TASK predicts that trigonal SiGe3 in P3m1, #156 has a theoretical smallest direct gap of 0.780 eV. When GaTe0.5Se0.5 (alloy, monoclinic, C2/m) is measured, the band gap is 1.8 eV (nanostructure, photoluminescence). HSE06@PBE gives trigonal Ga2TeSe in P3m1, #156 ((0001) in-plane biaxial strain of -2.4%) a theoretical smallest direct gap of 1.222 eV.